## monoclinic MgCdSSe (Cm, no. 8), (010) slab, 6.3 Å film
HISS results
calculated band gap: 3.69 eV

## orthorhombic Hf$_2$WTiO$_8$ (Cmm2, no. 35), (010) slab, 10.1 Å film
DFT-HSE06 results
remark: doubtful
calculated band gap: 0.21 eV

## tetragonal ZrTiSi (I4/mmm, no. 139), (001) slab, 22.0 Å film
DFT-HSE06 results
calculated band gap: 0.00 eV

## cubic Ca$_2$RuH$_6$ (Fm-3m, no. 225), (111) slab, 12.3 Å film
HSE12s results
calculated band gap: 4.06 eV

## trigonal Y$_3$Sb$_2$Se (P-3m1, no. 164), (11-20) slab, 6.4 Å film
N12 results
calculated band gap: 0.00 eV

## orthorhombic KNa$_2$P (Pmmn, no. 59), (100) slab, 4.9 Å film
HSE12 results
calculated band gap: 0.84 eV

## monoclinic YInSe$_3$ (P2$_1$/m, no. 11), (100) slab, 20.9 Å film
DFT-PBEsol results
calculated band gap: 1.55 eV

## tetragonal Ag$_2$GaBO$_4$ (I-4, no. 82)
BLYP results
calculated band gap: 0.48 eV

## triclinic vanadium(IV) oxide (P-1, no. 2), (010) slab, 5.0 Å film
DFT-HSE06 results
calculated band gap: 1.86 eV
experimental value: bulk VO2 (P-1): band gap 0.6 eV (infrared micro-reflectance and micro-ellipsometry)

## orthorhombic cadmium(II) sulfide (Pmmn, no. 59), (010) slab, 19.1 Å film
DFT-HSE06 results
calculated band gap: 2.37 eV
experimental value: bulk CdS (phase not stated): band gap 2.42 eV (direct, bulk)

## Al$_2$Si$_2$O$_7$, thin film exposing the (010) face, about 12 Å thick (on the ordered crystal's own axes), with Sc for the outermost Al
DFT-r2SCAN results
calculated band gap: 4.29 eV

## tetragonal Zr$_4$CN$_3$ (P4/mmm, no. 123), (110) slab, 9.2 Å film
DFT-HSE06 results
calculated band gap: 0.00 eV

## hexagonal ScPdP (P-62m, no. 189), (10-10) slab, 17.0 Å film
HISS results
calculated band gap: 0.00 eV

## V5Si3 (I4/mcm), (101) surface, 6.3 Å film
DFT-HSE06 results
calculated band gap: 0.00 eV
experimental value: bulk V5Si3 (I4/mcm): band gap 0 eV (metallic, no gap)

## Zr3Nb2N5 (C2/m), (110) surface, 12.0 Å film
DFT-PBEsol results
calculated band gap: 0.00 eV

## tetragonal V$_5$GaAl$_2$ (I4/mmm, no. 139), (100) slab, 3.7 Å film
DFT-HSE06 results
calculated band gap: 0.00 eV